At the rev-vdW-DF2 level, In3B3N5As (space group P3m1) shows a density of states within about 0.4 eV of the Fermi energy of 0.174 states/eV per atom. At the DFT (PBEsol) level, trigonal Ga₅AlAs₅Bi (space group P3m1, #156) shows a D_calc of 5.509 g/cm3, an average nearest-neighbor distance ⟨d_NN⟩ of 2.478 Å, a unit cell dimension a of 4.068 Å, a c of 20.17 Å and an average distance from the Bi site to its 4 nearest neighbors of 2.660 Å. According to DFT (PBE), HfMoS4 (space group P-4m2) (on the lattice of HfZrS4) (remark: doubtful) has a density of states within about 0.2 eV of the Fermi energy of 0.147 states/eV per atom and a spin polarization ratio near the Fermi energy of 88.20 %. As measured, CuSe (P63/mmc) has a volume of 19.31 Å³/atom (diffraction). At the PBEsol+D3 level, tetragonal CuSe (cupric selenide) (space group P4₂/mmc, #131) shows a cell volume per atom of 19.8 A^3/atom. According to DFT (PBEsol), orthorhombic In₂GaPAs₂ (space group Immm, #71) (at 2 GPa) has a cell volume per atom of 20.1 A^3/atom. Measurements on GaP (P63mc) find a band gap of 2.19 eV (nanostructure, film, 10 K, photoluminescence excitation). At the vdW-DF2 level, wurtzite gallium monophosphide (space group P6₃mc, #186) (ε_biax = +1.5% in the (112̄0) plane) shows a calculated smallest direct gap of 1.404 eV. According to r2SCAN meta-GGA, monoclinic TaNb₂VO₁₀ (space group Pm, #6) (at 6 GPa) has a hole eff. mass (directional harmonic avg.) of 2.164 m_0. According to DFT (PBE), orthorhombic ZrTi₃O₈ (space group C222, #21) has a calculated VBM–CBM gap of 2.29 eV. At the r2SCAN meta-GGA level, a two-dimensional structure of Pb₃BiSb₅Te₁₂ shows an electron affinity (EA) of 4.26 eV. According to DFT-LDA, a two-dimensional structure of MoSeTe (+1.5% in-plane biaxial strain) (remark: doubtful) has an ionisation energy of 5.82 eV. According to DFT (PBE), tetragonal Ba₂AuScCl₈ (space group P4mm, #99) (remark: doubtful) has a density of states within about 0.4 eV of the Fermi energy of 0.192 states/eV per atom. At the DFT (PBE) level, Zr2GeSiO8 (space group I-4) (-1.6% uniaxial strain along [100]) shows a calculated smallest direct gap of 4.192 eV.